Compound & Space group & System & Functional & Remark & Result & experiment \\
\hline
Y2InGaAl3P7 & Cm & - & PET-OMat-S+D3(BJ) (machine-learned potential) & - & formation energy -0.6 eV/atom & - \\
monoclinic C$_6$H$_4$BrNO & No. 4 & P = 4 GPa & r2SCAN+D3(BJ) & - & volume 10 Å³/atom & C6H4BrNO (P21) at ambient pressure: volume 11.84 Å³/atom (100 K, diffraction) \\
tetragonal YHf$_2$Al$_4$ & No. 139 & +1.6% (001) biaxial strain, out-of-plane dimension fixed & r2SCAN meta-GGA & doubtful: the average over energy may be far from the value at the Fermi level itself, and can even change the other way & density of states within about 0.2 eV of the Fermi level 0.706 states/eV per atom & - \\
Y4Au2ZnGa & R-3m & - & SOGGA & - & calculated band gap 0.0 eV & - \\
triclinic C$_7$H$_5$Br$_2$NO$_2$ & No. 2 & - & HSE06+D3(BJ) & doubtful & mean electron effective mass 5.01 m_e & - \\
orthorhombic BaCu$_2$Bi$_4$ & No. 65 & same cell size and shape as BaAu$_2$Bi$_4$ & r2SCAN+D3(BJ) & - & calculated band gap 0.0 eV & - \\
rhombohedral CsOsBr$_6$ & No. 166 & P = 4 GPa & rVV10+SOC & doubtful: a missing or small moment may come from starting with too little spin, or none & net magnetic moment 0.2 μB/atom & - \\
monoclinic K$_2$Ga$_2$As$_3$ & No. 14 & - & r2SCAN meta-GGA & - & hole mass (harmonic mean over directions) 0.414 m_e & - \\
cubic UNi$_4$In & No. 216 & +1.5% uniaxial strain parallel to [110] & DFT (PBEsol) & - & net magnetic moment 0.0 μB/atom & - \\
trigonal W$_2$Ru$_7$Co & No. 156 & - & OFR2 & doubtful: it includes the strain energy of another functional's geometry & formation energy 0.1 eV/atom & - \\
tetragonal La$_2$Ru$_2$GaSi & No. 99 & - & HSE06 hybrid DFT & - & density of states within about 0.2 eV of the Fermi level 0.688 states/eV per atom & - \\
Hf2TiS2Se4 & P-3m1 & - & r2SCAN+rVV10 & - & formation energy -1.5 eV/atom & - \\